Q: What does DFT (r2SCAN) give for MoSi6W2 (No. 21) (biaxially strained by +1.6% in the (100) plane)?
A: The volume is 14 Å³ per atom.

Task: estimate the rev-vdW-DF2 result for Ge2Bi2Te5 (R3m) (-1% biaxial strain in the (0001) plane).
Answer: strain normal to the (0001) plane 0.868 %

Q: What does PET-MAD-S 1.6 (machine-learned potential) give for Cl12GaK4Ta (No. 166)?
A: The lowest optical phonon at the zone centre (negative if imaginary) is -45.84 cm⁻¹.

Q: What does DFT (PBEsol) give for PtCo7Ge7Si (Cm) (-3% biaxial strain in the (010) plane)?
A: The energy relative to the unstrained cell is 12.32 meV/atom and the mean in-plane stress, positive in tension is -4.263 GPa.

Task: estimate the DFT (LDA) result for AgCsI6Pb2 (No. 123).
Answer: hole mass (harmonic mean over directions) 0.760 m_e

Q: What does GFN1-xTB (tight binding) give for 8H-carborundum (ε_[0001] = -4.5%, uniaxial)?
A: The hole mass (harmonic mean over directions) is 0.758 m_e, the energy relative to the unstrained cell is 31.54 meV/atom and the uniaxial stress, positive in tension is -20.03 GPa.
In experiments on unstrained SiC (alpha, wurtzite, P63mc), the hole mass is 1 m_e (300 K).

Task: estimate the DFT (PBE) result for VO (vanadium(II) oxide) (No. 166).
Answer: volume 10 Å³ per atom
In experiments on VO (Fm-3m), the volume is 8.57 Å³/atom (diffraction).

Q: What does CHGNet 0.3.0 (machine-learned potential) give for a two-dimensional (2D) nanosheet of SSeSn (isotropic in-plane strain of +2%)?
A: The energy relative to the unstrained cell is 2.857 meV/atom and the mean in-plane stress, positive in tension is 0.534 N/m.

Task: estimate the DFT (PBEsol) result for Co9NbTa2 (No. 160).
Answer: volume 12 Å³ per atom

Q: What does PET-MAD-S 1.6 (machine-learned potential) give for Hg6S7Zn (No. 119)?
A: The volume is 25 Å³ per atom.

Task: estimate the SevenNet-0 (machine-learned potential) result for YAlO3 (yttrium monoaluminate) (No. 148) (remark: without LO-TO splitting).
Answer: highest zone-center phonon 655 cm⁻¹

Task: estimate the GFN1-xTB (tight binding) result for GeSi2N4 (Pm) (+0.8% uniaxial strain along [001]).
Answer: hole mass (harmonic mean over directions) 2.018 m_e, energy relative to the unstrained cell 0.457 meV/atom and uniaxial stress, positive in tension 1.569 GPa

Task: estimate the DFT (LDA) result for Pt5Y (No. 191) (remark: doubtful: it includes the strain energy of another functional's geometry).
Answer: formation energy -0.7 eV per atom

Task: estimate the EAM (force field) result for Co3Ni4Cu (P3m1) (-1% biaxial strain in the (10-10) plane).
Answer: energy relative to the unstrained cell 1.960 meV/atom and mean in-plane stress, positive in tension -2.861 GPa

Q: What does DFT (r2SCAN) give for Hf3C2 (P63/mmc) (at 3 GPa)?
A: The volume is 15 Å³ per atom.

Task: estimate the DFT (PBE) result for GeO6Si2 (No. 21) (ε_[001] = +3%, uniaxial).
Answer: electron effective mass 0.54 electron masses

Task: estimate the rev-vdW-DF2 result for Si3C2Ge (P3m1) (at 2 GPa).
Answer: lattice constant a 3.019 Å, lattice constant c 20.55 Å, density 3.705 g/cm³, mean distance to the nearest neighbour 1.974 Å, shortest distance from C to its first shell of neighbours 1.853 Å and longest distance from C to its first shell of neighbours 1.911 Å

Q: What does DFT (PBEsol) give for ordered Sn0.2Si0.8C (No. 44) (biaxially strained by +1% in the (001) plane) (remark: doubtful)?
A: The mean electronic relative permittivity is 7.793 and the long-wavelength refractive index (mean over directions) is 2.792.

Q: What does DFT (PBEsol) give for GdLiSe2 (No. 166)?
A: The volume is 23 Å³ per atom.

Task: estimate the DFT (PBE) result for Na4LiF5 (I4/mmm) (+2% biaxial strain in the (001) plane, other dimensions held).
Answer: energy relative to the unstrained cell 3.207 meV/atom and mean in-plane stress, positive in tension 1.983 GPa

Q: What does GFN1-xTB (tight binding) give for ordered Sn0.125Si0.875C (No. 160) (sheared by +2.4% between the [0001] and [1-100] axes)?
A: The hole mass (harmonic mean over directions) is 1.371 m_e.

Q: What does SevenNet-0 (machine-learned potential) give for ZnIn2O4 (zinc indate) (No. 62) (P = 6 GPa)?
A: The volume is 13 Å³ per atom.

Task: estimate the SevenNet-l3i5 (machine-learned potential) result for NiPdSn8 (No. 21) (remark: without LO-TO splitting).
Answer: highest zone-center phonon 129 cm⁻¹

Task: estimate the DFT (PBE) result for α-B (R-3m) (+3.6% shear strain between [1-100] and [0001]).
Answer: electron effective mass 0.68 electron masses
As measured, unstrained B (β-rhombohedral, R-3m) has an electron mass of 4.5 m_e.

Task: estimate the optB88-vdW result for TaN (tantalum(III) nitride) (No. 194) (keeping the TcN lattice).
Answer: density of states within about 0.2 eV of the Fermi level 0.237 states/eV per atom and mean Fermi velocity 5.170 10⁵ m/s

Q: What does DFT (r2SCAN) give for Ca2MgSn2Sr (No. 31) (remark: doubtful: it includes the strain energy of another functional's geometry)?
A: The formation energy is -0.6 eV per atom.

Q: What does PBEsol+D3(BJ) give for ordered InSe0.5S0.5 (No. 164) ((0001) biaxial strain, ε_∥ = +1%, ε_⊥ = 0)?
A: The electron effective mass is 0.08 electron masses.

Task: estimate the DFT (PBEsol) result for CaP2Zn2 (No. 164) (biaxially strained by -1% in the (0001) plane).
Answer: strain normal to the (0001) plane 0.564 %

Task: estimate the SevenNet-0 (machine-learned potential) result for Au4KLaO8 (No. 82).
Answer: volume 15 Å³ per atom

Q: What does DFT (PBEsol) give for Al5C3N (No. 194) (ε_[0001] = +2%, uniaxial)?
A: The lattice constant a is 3.321 Å, the lattice constant c is 21.25 Å, the density is 3.027 g/cm³, the mean distance to the nearest neighbour is 1.962 Å, the shortest distance from N to its first shell of neighbours is 1.917 Å and the longest distance from N to its first shell of neighbours is 2.047 Å.
When unstrained Al5C3N (P63mc) is measured, the density is 3.039 g/cm³ (X-ray density, X-ray diffraction).

Q: What does hybrid DFT (HSE06) give for Mg2O3Zn (No. 139) ((001) biaxial strain, ε_∥ = +1.5%, ε_⊥ = 0)?
A: The calculated smallest direct gap is 4.877 eV.

Task: estimate the HSE06@PBE result for S5SeW3 (No. 8) (biaxially strained by +3% in the (001) plane).
Answer: calculated smallest direct gap 1.035 eV